Simulation summary

[DFT-LDA] Fe2Co in Cmmm: volume per atom = 11 A^3/atom
[PET-OMAD-S (machine-learned potential)] ordered Mg0.2Zn0.8Te in I-4: volume per atom = 29 A^3/atom
[MACE-MPA-0 (machine-learned potential)] Ga4NP2Sb in P3m1, -2% strain applied along the [1-100] axis: volume per atom = 20 A^3/atom
[DFT (PBEsol)] InP in P42/mnm: volume per atom = 27 A^3/atom; vs measured: InP (F-43m): volume 25.03 Å³/atom (diffraction)
[PET-MAD-S 1.6 (machine-learned potential)] Hf2ZrTi3N6 in C2/m, -1.6% strain applied along the [100] axis: volume per atom = 11 A^3/atom
[DFT (r2SCAN)] Pb2HgZn3O6 in P3m1: volume per atom = 15 A^3/atom
[HISS] AgSn2Bi3 in Cc: volume per atom = 37 A^3/atom
[DFT (PBEsol)] ordered Sc0.25Ga0.5Al0.25N in Amm2, +0.75% strain applied along the [100] axis: volume per atom = 12 A^3/atom